Calculated properties

Q: What does PBEsol+SOC give for BaCu3O4 [Cmmm]?
A: The DOS near EF (about ±0.2 eV) is 0.337 states/eV per atom and the maximum absolute m_orb over all atomic sites is 0.041 μ_B.

Q: What does PBEsol give for TiNi2Pd [#123]?
A: The incompressibility is 211 GPa.

Task: estimate the PBEsol result for Ti5Nb [#38] (-2% uniaxial strain along [001]).
Answer: DOS near EF (about ±0.2 eV) 1.425 states/eV per atom, energy relative to the unstrained structure 2.498 meV atom⁻¹ and uniaxial stress σ (positive in tension) -1.910 GPa

Q: What does PBEsol give for K2ZnH4 [#139]?
A: The electron effective mass is 0.36 m₀.

Task: estimate the r2SCAN result for Ba2UCuO6 [#139].
Answer: magnetic moment 0.10 μB/atom

Task: estimate the PBEsol result for Y4FeZn3 [#123].
Answer: polycrystalline transverse sound velocity 2.237 km s⁻¹ and ΘD (elastic) 269.9 K

Task: estimate the r²SCAN+D3(BJ) result for C20H16Cl4Cu4N4 [#2].
Answer: theoretical bandgap energy 1.34 eV

Q: What does HSE06 give for NbPt2Al3 [#123]?
A: The theoretical bandgap energy is 0.00 eV.

Q: What does r2SCAN give for BaCaO2 [P4/mmm]?
A: The G_Hill is 48.93 GPa, the polycrystalline Young's modulus (Hill) is 124.0 GPa, the c11 is 150.8 GPa, the c12 is 60.77 GPa and the c13 is 52.68 GPa.

Q: What does PBEsol give for Pb2LaNbO6 [#12]?
A: The V/N is 15.3 A^3/atom.

Task: estimate the HSEsol result for ordered TiNi2Al0.5Ga0.5 [#123] (remark: doubtful: it relaxed to a cell whose proportions differ from the given one's by over 8%).
Answer: DOS near EF (about ±0.2 eV) 0.561 states/eV per atom

Q: What does LDA give for CaMgPH [P63mc]?
A: The directionally averaged hole effective mass (harmonic mean) is 0.489 m₀.

Task: estimate the PBEsol result for ordered SrRhGe0.5Si0.5 [#99] (-2% biaxial strain in the (001) plane) (remark: doubtful).
Answer: energy relative to the unstrained structure 7.647 meV atom⁻¹

Task: estimate the SCAN result for KCNS [Pbcm] (+1% uniaxial strain along [100]).
Answer: theoretical minimum vertical band gap 4.460 eV

Q: What does mBEEF give for Pt7Ni [#225] (-3% uniaxial strain along [111], other dimensions held)?
A: The theoretical bandgap energy is 0.00 eV.

Q: What does r2SCAN give for MnB4 [#58] (+2.25% uniaxial strain along [100], other dimensions held)?
A: The avg. NN distance rNN is 1.774 Å, the minimum distance from B to its nearest neighbors is 1.713 Å and the longest B–neighbour distance in the first coordination sphere is 2.162 Å.

Q: What does PBEsol give for chalcopyrite MgSiP2?
A: The V/N is 20.7 A^3/atom.
Measurements on it find a volume of 20.65 Å³/atom (diffraction).

Q: What does PET-OMat-S+D3(BJ) (machine-learned potential) give for Hg2Cd4S2Te3Se [#8]?
A: The V/N is 30.6 A^3/atom.

Q: What does HSE06 give for KIrS2 [#194]?
A: The frequency of the lowest Γ-point optical mode (negative values denote imaginary frequencies) is 37.70 cm^-1.

Task: estimate the PBEsol result for LiCrO2 [C2/m] (-0.75% biaxial strain in the (001) plane).
Answer: a-axis lattice constant 4.817 Å, cell length b 2.883 Å, c 5.096 Å, theoretical density 4.504 g/cm3, avg. NN distance rNN 1.997 Å and minimum distance from O to its nearest neighbors 1.978 Å

Q: What does HISS+SOC give for BaCaTaNbO6 [F-43m]?
A: The DOS near EF (about ±0.2 eV) is 0.234 states/eV per atom.

Task: estimate the TM result for Ru4CuGa5 [#123] (remark: doubtful: it includes the strain energy of another functional's geometry).
Answer: E_f -0.36 eV atom⁻¹

Task: estimate the r²SCAN+rVV10 result for C6H6 [Pbca].
Answer: electron effective mass 1.61 m₀

Q: What does TM give for MgCu2GeTe4 [Amm2]?
A: The DOS near EF (about ±0.4 eV) is 0.394 states/eV per atom.